Simulation summary

C30H22N2S6 (P-1)
functional: HSE06
theoretical least direct gap: 0.58 eV
theoretical band gap with spin-orbit coupling: 0.58 eV
theoretical least direct gap with spin-orbit coupling: 0.58 eV

NdErO2CN2 (P3m1, no. 156)
functional: HSE06
remark: 4f levels left out
theoretical least direct gap: 5.09 eV

PdNiMgO4 (Imma, no. 74)
functional: HSE06
theoretical least direct gap: 1.43 eV

AlP3N3HBr4Cl6 (P-1)
functional: HSE06
theoretical least direct gap: 4.64 eV
theoretical band gap with spin-orbit coupling: 4.58 eV

monoclinic Lu2O3
functional: r2SCAN
theoretical least direct gap: 4.58 eV
lab value: Lu2O3 (Ia-3): band gap = 5.79 eV (optical spectra)

Zn2NiPoO6 (C2/c)
functional: HSE06
theoretical least direct gap: 0.68 eV

CaAgF6 (P-1)
functional: HSE06
theoretical least direct gap: 2.29 eV

EuKPSe4 (Pnma, no. 62)
functional: HSE06
theoretical least direct gap: 1.60 eV
lab value: EuKPSe4 (P21/m): band gap = 1.88 eV

FrAs4O6At (P6/mmm)
functional: r2SCAN+rVV10
theoretical least direct gap: 3.20 eV
theoretical band gap with spin-orbit coupling: 2.37 eV
theoretical least direct gap with spin-orbit coupling: 2.87 eV

C30H18O6 (P-1, no. 2)
functional: HSE06
theoretical least direct gap: 2.97 eV
theoretical band gap with spin-orbit coupling: 2.95 eV

SnZnRb2Br6 (R-3, no. 148)
functional: HSE06
theoretical least direct gap: 2.84 eV
theoretical band gap with spin-orbit coupling: 2.08 eV
theoretical least direct gap with spin-orbit coupling: 2.79 eV

C16H11ClN2OS2 (P-1, no. 2)
functional: HSE06
theoretical least direct gap: 3.18 eV
theoretical band gap with spin-orbit coupling: 3.14 eV